Computed values

| crystal | space group | theory | max. dissolved or volatilized atom fraction (O and H not counted, pH 14, E = 0.6 to 1.5 V) [%] | volume ratio of oxygen-containing solid products to the parent phase at its least stable potential between 0.6 and 1.5 V at pH 14 | maximum aqueous decomposition free energy ΔG_pbx between 0.6 and 1.5 V at pH 14 [eV atom⁻¹] |
|---|---|---|---|---|---|
| orthorhombic NiCo2O4 | Imma | a Pourbaix diagram (r2SCAN+U, with tabulated energies of ions and oxides) | 100 | 0.0 | 0.09 |